DFT results

rev-vdW-DF2 gives Al2PBr [P-6m2] a volume of 25.5 Å³ per atom.

DFT-r2SCAN predicts that AlRh2 [I4/mmm] has a volume of 13.5 Å³ per atom.

PET-MAD-S 1.6 (machine-learned potential) predicts that MgSnSeTe [P4/mmm] has a volume of 26.9 Å³ per atom.

DFT-PBEsol predicts that Ba2ZrTiO6 [P4/mmm] (+1.2% biaxial strain in the (001) plane) has a volume of 13.9 Å³ per atom.

DFT-PBEsol gives FeCoB2 [Pmc2_1] a volume of 7.6 Å³ per atom.

PBEsol+U predicts that Cr2CO [P-6m2] (remark: doubtful) has a volume of 8.3 Å³ per atom.

PBE+D3(BJ) predicts that MoSTe [P-3m1] has a volume of 20.6 Å³ per atom.

SevenNet-l3i5 (machine-learned potential) predicts that ZrGa3 [I4/mmm] has a volume of 17.7 Å³ per atom. As measured, it has a volume of 17.21 Å³/atom (diffraction).

PET-OMat-S+D3(BJ) (machine-learned potential) gives RuNiGe2 [Pmn21] (-2% biaxial strain in the (010) plane) a volume of 13.8 Å³ per atom.

DFT (LDA) gives ordered PbHgSe0.5Te1.5 [Pm] a volume of 31.9 Å³ per atom.

PET-OMAD-S+D3(BJ) (machine-learned potential) predicts that Janus SnSSe (+1% biaxial strain in the (0001) plane) has a volume of 22.4 Å³ per atom.

DFT-PBEsol gives Gd2In [P6_3/mmc] a volume of 27.6 Å³ per atom. Measurements on it find a volume of 28.57 Å³/atom (diffraction).